Computed values

[r2SCAN+rVV10] monoclinic KLiBe5F12 in P21: computed minimum direct energy gap = 7.60 eV
[r2SCAN+rVV10] LiSCN in Pnma: computed minimum direct energy gap = 4.16 eV
[r2SCAN meta-GGA] monoclinic K2S2O7 (potassium pyrosulphate) in C2: computed minimum direct energy gap = 5.94 eV
[HSE06 hybrid DFT] NaCON in R-3c: computed minimum direct energy gap = 6.32 eV [observed: optical gap = 5.06 eV (powder, UV/Vis absorption edge)]
[HSE06 hybrid DFT] tetragonal BaAg2GeS4 in I-42m: computed minimum direct energy gap = 2.16 eV
[rev-vdW-DF2] monoclinic ScAlSe3 in C2/m: computed minimum direct energy gap = 1.03 eV
[HSE06 hybrid DFT] orthorhombic SrCaZnBiAs in Cmc21: computed minimum direct energy gap = 0.48 eV, crystallographic density D_x = 5.47 g/cm3, energy relative to competing phases = 61 meV per atom
[r2SCAN meta-GGA] Li4PtH6 in C2/m: computed minimum direct energy gap = 0.74 eV